Calculated properties

[GGA-PBE] LaSnPb₂ [P4/mmm]: mass per unit volume = 9.327 g cm⁻³, mean distance to the closest neighbouring atom = 3.477 Å, length of lattice vector a = 4.917 Å, lattice parameter c = 4.949 Å, average bond length from Pb to its 12 closest atoms = 3.484 Å, average bond length from Sn to its 12 closest atoms = 3.484 Å
[GGA-PBEsol] Mg₃ZnHg₂O₆ [C2]: mass per unit volume = 6.519 g cm⁻³, mean distance to the closest neighbouring atom = 2.018 Å, length of lattice vector a = 10.54 Å, lattice constant b = 4.789 Å, lattice parameter c = 6.716 Å, angle between the a and c axes of the conventional cell = 107.2 °
[GGA-PBE] Cs2Al2S3O [R-3m]: mass per unit volume = 3.130 g cm⁻³, mean distance to the closest neighbouring atom = 2.414 Å, length of lattice vector a = 7.216 Å, lattice parameter c = 15.25 Å, average bond length from O to its 2 closest atoms = 1.705 Å, average bond length from S to its 2 closest atoms = 2.244 Å
[GGA-PBE] HfSiZrTiO₈ [Pmm2]: mass per unit volume = 3.668 g cm⁻³, mean distance to the closest neighbouring atom = 1.847 Å, length of lattice vector a = 3.857 Å, lattice constant b = 6.079 Å, lattice parameter c = 9.147 Å, average bond length from Hf to its 5 closest atoms = 2.012 Å
[GGA-PBE] SrAu₂O₄ [I4₁/a]: mass per unit volume = 8.888 g cm⁻³, mean distance to the closest neighbouring atom = 2.115 Å, length of lattice vector a = 6.300 Å, lattice parameter c = 10.27 Å, average bond length from Sr to its 8 closest atoms = 2.655 Å [experimental value: a = 6.183, c = 10.17 Å (powder X-ray diffraction)]
[GGA-PBE] YAl₃N₄ [Cmmm]: mass per unit volume = 4.626 g cm⁻³, mean distance to the closest neighbouring atom = 2.093 Å, length of lattice vector a = 6.141 Å, lattice constant b = 8.571 Å, lattice parameter c = 3.081 Å, average bond length from Al to its 6 closest atoms = 2.129 Å
[LDA] TaPbSeS [P31m]: mass per unit volume = 9.446 g cm⁻³, mean distance to the closest neighbouring atom = 2.582 Å, length of lattice vector a = 5.792 Å, lattice parameter c = 9.061 Å, average bond length from Se to its 3 closest atoms = 2.570 Å, average bond length from S to its 3 closest atoms = 2.444 Å
[GGA-PBE] Li4Zn4As3P [P-43m]: mass per unit volume = 4.382 g cm⁻³, mean distance to the closest neighbouring atom = 2.536 Å, length of lattice vector a = 5.911 Å, average bond length from As to its 8 closest atoms = 2.571 Å, average bond length from P to its 8 closest atoms = 2.526 Å